Computed values

Formula	Symmetry	System	experimental value	Theory	Remark	Result
triclinic C5H4N2O3Te2	P-1, triclinic	-	-	HSE06+D3	-	calculated band gap 2.86 eV
tetragonal WPd8	I4/mmm, tetragonal	+1.2% shear strain between [100] and [001]	-	EAM (force field)	-	energy relative to the unstrained cell 0.410 meV/atom; shear stress 0.726 GPa
α-SnSe	Pnma	-	smallest direct gap 1.3 eV	r²SCANh	-	calculated smallest direct gap 1.558 eV
ZnN6	C2	-1% biaxial strain in the (001) plane	-	PET-MAD-S 1.6+D3(BJ) (machine-learned potential)	-	volume 13.7 Å³ per atom
tetragonal IrPd2	I4/mmm, tetragonal	at 12 GPa	-	HSE	-	density of states within about 0.2 eV of the Fermi level 1.054 states/eV per atom; mean Fermi velocity 5.318 10⁵ m/s
triclinic KSeO4	P-1, triclinic	-	-	mBEEF	-	energy of formation -1.15 eV per atom
hexagonal Mo4AuGeC2	P-6m2, hexagonal	-	-	GGA-PBEsol	-	density of states within about 0.2 eV of the Fermi level 0.569 states/eV per atom
orthorhombic BaSi2	Pnma	-	band gap 1.24 eV (diffuse reflectance)	B3LYP	-	calculated band gap 1.81 eV
triclinic C11H17NO3	P1, triclinic	at 2 GPa	C11H17NO3 (P1) at ambient pressure: volume 8.79 Å³/atom (150 K, diffraction)	r²SCAN+D3(BJ)	-	volume 7.4 Å³ per atom
monoclinic V2Ti2S5Se3	Pm, monoclinic	-	-	rev-vdW-DF2	-	density of states within about 0.4 eV of the Fermi level 0.574 states/eV per atom; spin polarisation near the Fermi level 22.36 %; largest spin moment on one atom 0.716 μB
trigonal SrCu2GeSb2	P-3m1, trigonal	-	-	r²SCAN	-	density of states within about 0.2 eV of the Fermi level 0.100 states/eV per atom
rock-salt NbC	Fm-3m	-	-	MS-PBEl	-	density of states within about 0.2 eV of the Fermi level 0.351 states/eV per atom; mean Fermi velocity 8.423 10⁵ m/s
rock salt TaC	-	-	-	optB88-vdW	without LO-TO splitting	top optical phonon 534 cm⁻¹
monoclinic WNb3S7Te	Pm, monoclinic	+2.4% biaxial strain in the (001) plane	-	HSE	-	calculated band gap 0.00 eV
triclinic In4Hf2SnO12	P1, triclinic	-	-	PET-MAD-S 1.6 (machine-learned potential)	-	volume 12.2 Å³ per atom
orthorhombic HgAs2	Pna21, orthorhombic	-	-	DFT-LDA	doubtful: it includes the strain energy of another functional's geometry	energy of formation 0.08 eV per atom